At the hybrid DFT (HSE06) level, a two-dimensional crystal of GeSnS2Se2 (biaxial in-plane strain ε = -2.4%) shows an ionization energy of 6.0 eV. At the SevenNet-0+D3(BJ) (machine-learned potential) level, Hf2ZrTiS8 in P2/m shows a shear modulus (Hill average) of 24.94 GPa and a Young's modulus (Hill average) of 63.21 GPa. According to DFT-PBEsol, ordered Zr0.25Hf0.75Si in Pmmm has a volume of 17 Å³ per atom. According to WC, orthorhombic barium indium oxide has a theoretical band gap of 1.0 eV. Experimentally, it has an optical gap of 2.94 eV (at an unstated temperature, by diffuse reflectance spectroscopy, on a polycrystal). According to DFT-PBE, ZrAlB4 in Pmmm (+2% biaxial strain in the (001) plane) has a density of states within about 0.2 eV of the Fermi level of 0.191 states/eV per atom, an energy relative to the unstrained cell of 10.37 meV/atom and a mean in-plane stress, positive in tension of 8.622 GPa. According to DFT-PBE, TaTe4 (tantalum tetratelluride) in P4/mcc has a density of 7.525 g/cm³, a mean distance to the nearest neighbour of 2.899 Å, a lattice constant a of 6.636 Å, a lattice constant c of 6.929 Å and a mean distance from the Ta site to its 8 nearest neighbours of 2.899 Å. In the lab, it shows a = 6.515, c = 6.811 Å (X-ray diffraction). According to DFT-PBEsol, a sheet of In2GaSe3 has a theoretical smallest direct gap of 1.759 eV. According to DFT-PBEsol, SrAuMnAs2 in I-4m2 has a lattice constant a of 4.149 Å, a lattice constant c of 12.16 Å, a density of 7.767 g/cm³ and a mean distance to the nearest neighbour of 2.724 Å.